CsLuCdTe₃ (cesium lutetium cadmium telluride) [Cmcm] by r2SCAN meta-GGA => volume 37.5 Å³/atom; vs measured: volume = 36.40 Å³/atom (293 K, diffraction)